Calculated properties

According to r²SCAN, TiRuFeGe in F-43m has a volume of 12.9 A^3/atom.
Experimentally, unstrained BeO (P42/mnm) has a volume of 6.97 Å³/atom (diffraction). At the PBEsol level, beta-beryllium oxide (+3% biaxial strain in the (110) plane) shows a volume of 7.4 A^3/atom.